According to LDA, Ge1 Si6 Sn1 (No. 25) (4 GPa) has a volume of 20.8 Å³/atom.
According to r2SCANh, Ca5 O6 V1 (No. 12) (-1% axial strain in the [010] direction) (remark: not the ground state) has a largest spin moment on one atom of 2.451 μB, an energy relative to the unstrained cell of 0.843 meV/atom and a uniaxial stress, positive in tension of -2.087 GPa.
At the PET-OMAD-S (machine-learned potential) level, H1 I3 Rb4 (No. 221) (remark: doubtful: the cell and its end members may not have kept one structure) shows an energy of mixing from RbI and RbH in the Fm-3m structure of 50.35 meV/atom.
At the LDA level, Ta2MoLi (P4/mmm) shows a formation energy of 0.21 eV/atom.
According to r2SCAN+D3(BJ)+SOC, VNb2CN2 (I4/mmm) has a density of states within about 0.2 eV of the Fermi level of 0.496 states/eV per atom.
According to PET-OMat-S (machine-learned potential), ScIn2AlN4 (R-3m) (+3.6% biaxial strain in the (0001) plane) has an energy relative to the unstrained cell of 36.45 meV/atom and a mean in-plane stress, positive in tension of 13.37 GPa.
According to optPBE-vdW, α-MgCl2 (No. 166) (+3.6% shear deformation between [1-100] and [11-20]) has an energy relative to the unstrained cell of 2.431 meV/atom and a shear stress of 0.947 GPa.
At the PBEsol level, K4Se3S (P3m1) shows a mean electron effective mass of 0.48 m_e.
At the HSEsol level, BeCu4S4Te (R3m) shows a theoretical band gap of 0.00 eV.
At the r2SCAN level, At3 Ca1 Na1 (No. 194) (3 GPa) shows a lowest optical phonon at the zone centre (negative if imaginary) of -70.73 cm⁻¹, a mean electronic relative permittivity of 4.190, a long-wavelength refractive index (mean over directions) of 2.047 and a birefringence (extraordinary less ordinary index) of -0.060.
Measurements on Si3N4 (P63/m) find a volume of 10.39 Å³/atom (200 K, diffraction). According to LDA, beta-Si3N4 (No. 176) has a volume of 10.2 Å³/atom.
At the MGGAC level, K1 Rb1 Se1 Te1 (No. 156) shows a mean electron effective mass of 0.29 m_e.